Computed values

[r²SCAN+SOC] Ru3Zn [P4/mmm, tetragonal]: DOS within ~0.2 eV of EF = 1.100 states/eV per atom
[r²SCAN+SOC] BaF2Sr [R-3m, rhombohedral], +3% equibiaxial strain in (0001): DOS within ~0.2 eV of EF = 0.224 states/eV per atom, mean magnitude of the group velocity on the Fermi surface = 2.769 10⁵ m/s, E(ε) − E(0) = 10.68 meV per atom, average of the two in-plane principal stresses (tension taken as positive) = 1.921 GPa
[PBEsol] AuNb7 [P4/mmm, tetragonal], under an applied pressure of 16 GPa: DOS within ~0.2 eV of EF = 0.825 states/eV per atom
[HSE06] AlSr2Zn [R3m, rhombohedral]: DOS within ~0.2 eV of EF = 0.816 states/eV per atom, mean magnitude of the group velocity on the Fermi surface = 3.885 10⁵ m/s
[HSE06] GaMgTiZn [Pmmm, orthorhombic]: DOS within ~0.2 eV of EF = 0.338 states/eV per atom, mean magnitude of the group velocity on the Fermi surface = 5.624 10⁵ m/s, Hill shear modulus = 62.80 GPa, Hill-averaged Young's modulus = 153.2 GPa, Voigt-Reuss-Hill Poisson ratio ν_VRH = 0.220, longitudinal wave velocity of the polycrystalline aggregate = 5.734 km s⁻¹
[HISS] CVZr [Cmmm, orthorhombic], in the TiVC lattice: DOS within ~0.2 eV of EF = 0.330 states/eV per atom
[r2SCAN] Li [Im-3m], +1.2% uniaxial strain along [001]: DOS within ~0.2 eV of EF = 0.438 states/eV per atom, mean magnitude of the group velocity on the Fermi surface = 9.302 10⁵ m/s, free-carrier plasma energy averaged over all directions = 6.968 eV, Drude ħω_p (ab-plane component) = 6.972 eV, ωp ∥ c = 6.960 eV, ⟨ρλ⟩ (orientational average) = 9.644 10⁻¹⁶ Ω m² [lab value: unstrained Li (Im-3m): plasma energy 6.4 eV (by fitting optical data)]
[WC] L12 Ni3Ti: DOS within ~0.2 eV of EF = 0.428 states/eV per atom, mean magnitude of the group velocity on the Fermi surface = 2.086 10⁵ m/s
[AM05] La2Sc3P4As [Imm2]: DOS within ~0.2 eV of EF = 0.132 states/eV per atom
[PBEsol] MoRu2W [P4/mmm, tetragonal]: DOS within ~0.2 eV of EF = 1.012 states/eV per atom, mean magnitude of the group velocity on the Fermi surface = 5.254 10⁵ m/s, Hill shear modulus = 131.1 GPa, Hill-averaged Young's modulus = 345.6 GPa, single-crystal elastic constant C11 = 540.8 GPa, single-crystal elastic constant C12 = 140.3 GPa
[HSE06] Ca2Cu3Y [P4/mmm, tetragonal]: DOS within ~0.2 eV of EF = 0.596 states/eV per atom
[r²SCAN+rVV10+SOC] B2La2NiPdRh4 [I4/mmm, tetragonal]: DOS within ~0.2 eV of EF = 0.155 states/eV per atom
[HSE06] Ir3Mo [P63/mmc, hexagonal]: DOS within ~0.2 eV of EF = 0.411 states/eV per atom
[WC] AgEuPd2Pt2 [Imm2, orthorhombic]: DOS within ~0.2 eV of EF = 2.147 states/eV per atom, spin polarisation of the electronic states near the Fermi level = 65.90 %, maximum local spin moment = 6.517 μ_B
[LDA] Cu2Mg3Pb [P4/mmm, tetragonal]: DOS within ~0.2 eV of EF = 0.310 states/eV per atom
[PBEsol+SOC] Au2In [Cmcm], on the lattice of Li2In: DOS within ~0.2 eV of EF = 0.267 states/eV per atom